Simulation summary

When hexagonal cesium auride (space group P-6m2) is calculated with LDA, the volume is 39.8 Å^3/atom. Experimentally, CsAu (Pm-3m) has a volume of 38.71 Å³/atom (diffraction). We ran r²SCAN on BiSO3F (space group P21/m) and found that its mean electronic dielectric constant ε∞ is 3.319 and its isotropically averaged refractive index n(λ → ∞) is 1.822. When tetragonal ordered K₀.₅Rb₀.₅HF₂ (space group I422) (at 4 gigapascals) is calculated with r²SCAN+D3(BJ)-ATM (remark: without LO-TO splitting), the maximum zone-center phonon frequency (no LO-TO splitting) is 1467 cm⁻¹. When monoclinic Hf₂ZrS₆ (space group Cm) (uniaxially strained by +2% along [100]) is calculated with vdW-DF, the volume is 23.4 Å^3/atom. We ran PET-OMAD-S (machine-learned potential) on rhombohedral InGa₅Sb₆ (space group R3) ((0001) in-plane biaxial strain of -1%) and found that its volume is 29.0 Å^3/atom. When rhombohedral Zr₂VCr (space group R-3m) is calculated with GGA-PBEsol, the C13 is 88.17 GPa, the C33 is 156.5 GPa, the C44 is 41.14 GPa, the highest Γ-point phonon frequency of the simulation cell is 212.9 cm⁻¹, the largest atomic spin magnetic moment is 1.887 μ_B and the Voigt-Reuss-Hill Poisson ratio ν_VRH is 0.353. When orthorhombic MgScNi (space group Cmcm) is calculated with r²SCAN, the resistivity ρ at 300 K is 22.9 μΩ-cm. We ran r²SCAN on tetragonal Rh₂AlB₂ (space group I4/mmm) and found that its resistivity ρ at 300 K is 36.5 μΩ-cm. We ran LC-ωPBE on monoclinic Cd₃In₂GaAs₃S₃ (space group Cm) and found that its computed smallest direct gap is 5.386 eV. We ran DD-RSH-CAM on rhombohedral BaSrAsI (space group R3m) (+1.6% (11-20) biaxial strain, out-of-plane dimension fixed) and found that its computed band-gap energy is 2.61 eV. When LaCuO3 (space group R-3c) (+1.2% uniaxial strain along [11-20]) is calculated with MACE-MPA-0 (machine-learned potential), the E(ε) − E(0) is 0.779 meV atom⁻¹ and the applied uniaxial stress (σ > 0 for tension) is 1.759 GPa. We ran r²SCAN on hexagonal Sc₃RhIn₃Si₂ (space group P-62m) (remark: doubtful) and found that its density of states within about 0.2 eV of the Fermi energy is 0.302 states/eV per atom. When C14 zirconium dialuminide is calculated with HSE, the density of states within about 0.4 eV of the Fermi energy is 0.269 states/eV per atom. When RbNaI2O6 (space group Pm) is calculated with GGA-PBEsol, the directional harmonic mean hole mass ⟨1/mh*⟩⁻¹ is 0.436 mₑ. When monoclinic In₂AlPTe₃ (space group Cm) is calculated with PBEsol+D3(BJ) (remark: doubtful: the result may owe much to the strain of another method's geometry), the computed band-gap energy is 0.00 eV. When tetragonal SrZrPd₂ (space group P4/mmm) is calculated with rMS-RPBEl, the E_f is -0.59 eV/atom. We ran HSE on tetragonal VNi₆Bi (space group P4/mmm) (-3% (001) biaxial strain, out-of-plane dimension fixed) and found that its computed band-gap energy is 0.00 eV. We ran LDA (VWN) on Ti₂CSi MAX phase (remark: doubtful) and found that its density of states within about 0.2 eV of the Fermi energy is 0.385 states/eV per atom. When monoclinic Fe₂Co₃Ni (space group C2/m) is calculated with WC, the density of states within about 0.2 eV of the Fermi energy is 0.852 states/eV per atom, the spin polarization near EF is -62.60 % and the largest atomic spin magnetic moment is 2.576 μ_B. We ran PET-MAD-S 1.6 (machine-learned potential) on hexagonal HfZr₂RuN₄ (space group P-6m2) (remark: without LO-TO splitting) and found that its maximum zone-center phonon frequency (no LO-TO splitting) is 611 cm⁻¹. We ran GGA-PBEsol on K2SCl4 (space group I4/mmm) (remark: without LO-TO splitting) and found that its maximum zone-center phonon frequency (no LO-TO splitting) is 265 cm⁻¹. When Li2TiF6 (space group P-31m) is calculated with r²SCAN+D3(BJ), the E_f is -3.52 eV/atom. We ran HISS on AlRhPdZn (space group Imm2) and found that its density of states within about 0.4 eV of the Fermi energy is 0.281 states/eV per atom. When cubic In₃Li (space group Pm-3m) is calculated with r²SCAN (remark: doubtful: two programs disagree under PBEsol), the resistivity ρ at 300 K is 9.2 μΩ-cm. We ran r²SCAN+D3(BJ)-ATM on orthorhombic calcium trisulfide (space group Aea2) ((001) in-plane biaxial strain of -0.75%) and found that its volume is 21.7 Å^3/atom. When zinc-blende ZnS (space group F-43m) (uniaxially strained by -2% along [001]) is calculated with r²SCAN, the E(ε) − E(0) is 1.420 meV atom⁻¹ and the applied uniaxial stress (σ > 0 for tension) is -1.133 GPa. We ran r²SCAN on rhombohedral Hg₄Zn₃Se₂Te₅ (space group R3m) and found that its volume is 30.7 Å^3/atom. When cubic PtPdNi₄ (space group F-43m) (lattice fixed to that of MnPdNi₄) is calculated with r²SCAN, the net magnetic moment μ is 0.57 μB per atom. When tetragonal Ta₅W (space group P4/mmm) is calculated with HISS, the computed band-gap energy is 0.00 eV. We ran PBEsol+D3(BJ) on trigonal InGa₂Al₃As₆ (space group P3m1) ((0001) in-plane biaxial strain of +4.5%) and found that its volume is 24.6 Å^3/atom. We ran r²SCAN on Sr2CaO3 (space group P-3m1) (+1% biaxial strain in the (0001) plane, other dimensions held) and found that its E(ε) − E(0) is 2.056 meV atom⁻¹ and its mean in-plane stress σ∥ (positive = tensile) is 2.294 GPa. We ran GGA-PBEsol on monoclinic ordered Cs₀.₂K₀.₆Rb₀.₂F (space group Cm) and found that its highest Γ-point phonon frequency of the simulation cell is 251.7 cm⁻¹ and its enthalpy of mixing ΔH_mix from the C2/m end members CsRb₄F₅ and CsK₄F₅ is 1.955 meV atom⁻¹.